DFT results

compound & space group & system & method & remark & result & experimental value \\
\hline
In6WO12 & R-3 & +2.4% uniaxial strain along [0001] & DFT (r2SCAN) & - & mean electron mass 0.26 electron masses & - \\
MoPd2Cu & I4/mmm, tetragonal & - & vdW-DF-C09 & doubtful: it includes the strain energy of another functional's geometry & energy of formation 0.04 eV per atom & - \\
In2Al5As4P3 & R3m, rhombohedral & - & DFT (PBEsol) & - & hole mass (harmonic mean over directions) 0.255 m_e & - \\
Sr2FeCuP2 & P-6m2, hexagonal & - & hybrid DFT (HSE06) & not the ground state & calculated band gap 0.00 eV & - \\
IrAuS4 & P2/m, monoclinic & - & MACE-MPA-0 (machine-learned potential) & without LO-TO splitting & top optical phonon 348 cm⁻¹ & - \\
Mo4S3SeTe4 & P3m1 & +1.5% biaxial strain in the (0001) plane & rev-vdW-DF2 & - & energy relative to the unstrained cell 5.665 meV/atom; mean in-plane stress, positive in tension 2.809 GPa & - \\
cadmium metaborate & I4/m, tetragonal & uniaxial strain ε = -3.6% along [001] & DFT-LDA & - & mean electron mass 0.59 electron masses & - \\
W3CrB4 & Imm2, orthorhombic & - & DFT (r2SCAN) & - & volume 9.9 Å³ per atom & - \\
MgTiFe4 & F-43m, cubic & uniaxial strain ε = -0.5% along [111] & DFT-LDA & - & net moment 0.78 μB per atom & - \\
D022 TaPd3 & - & - & DFT (r2SCAN) & - & lattice constant a 3.901 Å; lattice constant c 8.014 Å; density 13.62 g/cm³; mean distance to the nearest neighbour 2.759 Å; shortest distance from Ta to its first shell of neighbours 2.759 Å; longest distance from Ta to its first shell of neighbours 2.796 Å & a = 3.88, c = 7.978 Å (D022) \\
Hf4ZrS6Se4 & P3m1 & at 0.5 GPa & r2SCAN+D3(BJ) & - & volume 23.1 Å³ per atom & - \\
C14H20AgF12N2O2 & P2/c, monoclinic & - & rVV10 & - & volume 9.5 Å³ per atom & - \\
chromium hexafluoride & R-3, rhombohedral & +1.5% biaxial (11-20) strain at constant perpendicular cell length & DFT-LDA & - & calculated smallest direct gap 1.975 eV & - \\
CaLaPt2Ni6B2 & P6/mmm, hexagonal & biaxially strained by -1% in the (0001) plane & DFT (PBEsol) & - & calculated band gap 0.00 eV & - \\
Al3GaBP5 & Cm, monoclinic & uniaxial strain ε = -1% along [001] & DFT (PBEsol) & - & volume 18.3 Å³ per atom & - \\
Nb5WC3N3 & P3m1, trigonal & biaxially strained by -0.75% in the (10-10) plane & DFT (PBEsol) & - & volume 10.7 Å³ per atom & - \\
MoAg2 & Cmcm, orthorhombic & - & N12 & - & density of states within about 0.2 eV of the Fermi level 0.909 states/eV per atom & - \\
H8Zn3P2O12 & P21/c & - & AK13 & - & calculated band gap 5.75 eV & - \\
BaSc2SnO6 & P4/mmm, tetragonal & - & DFT (r2SCAN) & - & energy of formation -2.55 eV per atom & - \\
VHf2SSe5 & Cm & - & optB88-vdW & - & net moment 0.12 μB per atom & - \\
NbAl6 & C2/m, monoclinic & uniaxial strain ε = +1.6% along [001] & DFT (r2SCAN) & - & longest distance from Nb to its first shell of neighbours 2.872 Å; mean transverse strain -0.340 % & - \\
indium(I) selenide & C2/m, monoclinic & biaxially strained by -2.4% in the (100) plane & DFT (r2SCAN) & - & density of states within about 0.2 eV of the Fermi level 0.205 states/eV per atom & - \\
BaSr3O3 & Imm2 & - & hybrid DFT (HSE06) & - & calculated band gap 0.65 eV & - \\
Mg2ZrCu & I4/mmm, tetragonal & - & LAK & - & density of states within about 0.2 eV of the Fermi level 0.430 states/eV per atom & - \\
RhCo2Ni & Pmm2, orthorhombic & +1.5% biaxial (001) strain at constant perpendicular cell length & MACE-MPA-0 (machine-learned potential) & - & energy relative to the unstrained cell 7.911 meV/atom; mean in-plane stress, positive in tension 6.780 GPa & - \\
Zr3CrSe6 & R-3, rhombohedral & - & DFT (r2SCAN) & - & lattice constant a 6.501 Å; lattice constant c 19.15 Å; density 5.681 g/cm³; mean distance to the nearest neighbour 2.669 Å & - \\
KTlO & C2/m, monoclinic & uniaxial strain ε = -0.8% along [100] & DFT (PBEsol) & - & volume 22.9 Å³ per atom & unstrained KTlO (C2/m): volume = 23.41 Å³/atom (diffraction) \\
MnTiCl6 & R-3, rhombohedral & +2.25% [11-20]/[0001] shear strain & DFT-LDA & - & net moment 0.62 μB per atom & - \\
C14H12Cl6Si2 & P-1, triclinic & under an applied pressure of 1.5 GPa & GLLB-SC & - & mean electron mass 2.74 electron masses & - \\
CrMn8 & I4/mmm, tetragonal & lattice parameters set to CrNi8 values & GAM & doubtful: a missing or small moment may come from starting with too little spin, or none & density of states within about 0.2 eV of the Fermi level 1.553 states/eV per atom & - \\
RuCoNi2 & Imm2, orthorhombic & uniaxial strain ε = -1.5% along [001] & DFT (r2SCAN) & - & density of states within about 0.2 eV of the Fermi level 0.889 states/eV per atom; mean Fermi velocity 3.039 10⁵ m/s; spin polarisation near the Fermi level -52.19 %; largest spin moment on one atom 1.861 μB & - \\
copper(II) chloride & - & freestanding sheet, uniaxially strained in-plane by -2.4%, normal to a shortest lattice vector & DFT (r2SCAN) & - & ionization potential 7.12 eV & - \\